Computed values

## Al2CO [R-3m]
B3LYP results
theoretical smallest direct gap: 2.280 eV

## KRuSe2 [R3m]
DFT-r2SCAN results
density: 5.401 g/cm³
mean distance to the nearest neighbour: 2.693 Å
lattice constant a: 3.859 Å
lattice constant c: 21.32 Å
mean distance from the Ru site to its 6 nearest neighbours: 2.537 Å

## Ta2W2MoN5 [P3m1], +0.8% [0001] uniaxial strain
DFT-HSE06 results
density of states within about 0.2 eV of the Fermi level: 0.362 states/eV per atom
energy relative to the unstrained cell: 1.452 meV/atom
uniaxial stress, positive in tension: 4.576 GPa

## inverse perovskite Ca3SnO
DFT-PBEsol results
bulk modulus: 60 GPa

## tetragonal PbTiO3 [P4mm], (100)-plane biaxial strain: +3%
PET-OMAD-S+D3(BJ) (machine-learned potential) results
energy relative to the unstrained cell: 11.84 meV/atom
mean in-plane stress, positive in tension: 4.783 GPa

## YZr3 [P-6m2]
DFT-PBEsol results
resistivity at 300 K: 73.7 μΩ cm

## Ba2MnZn2P2O2 [I4/mmm]
DFT-r2SCAN results
formation energy: -1.56 eV/atom

## RbCa2O6I [R-3]
DFT-PBEsol results
formation energy: -1.83 eV/atom

## YTi2Mn3 [P4/mmm]
mBEEF results
remark: doubtful: the cell isn't fully relaxed
magnetic moment: 1.19 μB/atom

## AgGaSe2 [P-4m2], +2.4% [110] uniaxial strain
DFT-PBEsol results
theoretical band gap: 0.00 eV
measured: unstrained AgGaSe2 (I-42d): band gap 1.79 eV (single crystal, 80 K, optical absorption edge)

## Ta2WCu [Fm-3m]
AM05 results
density of states within about 0.2 eV of the Fermi level: 0.837 states/eV per atom
mean Fermi velocity: 3.490 10⁵ m/s

## Au3In [Pmmn], -1.5% biaxial strain in the (001) plane
MACE-MPA-0 (machine-learned potential) results
remark: without LO-TO splitting
highest zone-center phonon: 132 cm-1

## GaAl2P3 [Imm2]
PBE0 results
theoretical smallest direct gap: 3.327 eV

## stannite Ag2ZnGeSe4
GW (G0W0 from r2SCAN) results
theoretical band gap: 0.77 eV

## PbSiO4 [Cmmm], lattice parameters set to SnSiO4 values
mBJ results
theoretical band gap: 2.45 eV

## InSbF6 [C2/m]
DFT-HSE06 results
theoretical smallest direct gap: 4.770 eV

## K2SnSeTe [P21/m]
DFT (LDA) results
hole mass (harmonic mean over directions): 0.341 m_e

## CaScCu2Al2 [P-3m1]
DFT-r2SCAN results
volume: 19.2 Å³/atom

## SnO [Pca21]
r2SCAN+rVV10 results
highest zone-centre vibration of the computed cell: 534.3 cm⁻¹

## InGa2SbAs2 [Imm2]
PET-OMAD-S (machine-learned potential) results
lowest optical phonon at the zone centre (negative if imaginary): 45.64 cm⁻¹
mean lattice thermal conductivity at 300 K: 10.33 W/(m K)
mean lattice thermal conductivity at 300 K with a single isotope of each element: 10.41 W/(m K)

## Pt2Cu2AsPS4 [Cm], at 4 GPa
DFT-HSE06 results
theoretical band gap: 0.69 eV

## W2GaC [R3m]
MACE-MPA-0 (machine-learned potential) results
formation energy: 0.02 eV/atom

## FePt2Zn [P4/mmm]
DFT-r2SCAN results
formation energy: -0.48 eV/atom

## Pb2MgSSe2 [Imm2]
WC results
remark: doubtful: it includes the strain energy of another functional's geometry
formation energy: -0.76 eV/atom